Computed values

Sr2ZrHfO6 (space group P4/mmm); GGA-PBE; mean electron mass 0.52 electron masses
Al2 As5 In5 P2 (space group R3m), +1% strain applied along the [0001] axis; GGA-PBEsol (remark: doubtful: the gap is so narrow that the bands may be crossed or inverted); calculated smallest direct gap 0.119 eV
Al1 In2 O6 Sc1 (space group R3); MACE-MPA-0+D3(BJ) (machine-learned potential); elastic constant C44 77.97 GPa
Mo1 S1 Se1 (space group P-6m2), ε = -1.5% along [11-20], all other strain components zero; LDA (remark: doubtful); mean electron mass 0.49 electron masses
LiCo6P4 (space group P-6m2), +4.5% biaxial strain in the (10-10) plane; PET-OMAD-S (machine-learned potential); volume 11.4 Å³ per atom
Au1 Sb1 Sn8 (space group C222); r²SCAN; longest distance from Sb to its first shell of neighbours 3.187 Å
Ce2 Cu1 S4 (space group I4/mmm); SevenNet-0 (machine-learned potential) (remark: without LO-TO splitting); top optical phonon 398 cm⁻¹
α-MoSi<sub>2</sub> (space group I4/mmm); LAK; density of states within about 0.2 eV of the Fermi level 0.063 states/eV per atom
Cl3 K1 Sr1 (space group P4/mbm); GGA-PBE; volume 34.1 Å³ per atom
ordered PtSe<sub>0.25</sub>S<sub>1.75</sub>, 2D slab, ε<sub>biax</sub> = +2% in plane; GGA-PBE (remark: doubtful); ionization potential 6.30 eV
Bi1 Fe1 O3 (space group R3c); LDA (remark: not the ground state); net moment 0.62 μB per atom [expt.: Bi1 Fe1 O3 (perovskite): saturation moment per atom = 0.01 μB (in a saturating field, 5 K, weak ferromagnetism of canted antiferromagnet, epitaxial film, SQUID magnetometry)]
alpha-MgCl<sub>2</sub>, pressure: 4 GPa; MACE-MPA-0+D3(BJ) (machine-learned potential); volume 19.8 Å³ per atom [expt.: MgCl2 (R-3m) at ambient pressure: volume = 21.88 Å³/atom (diffraction)]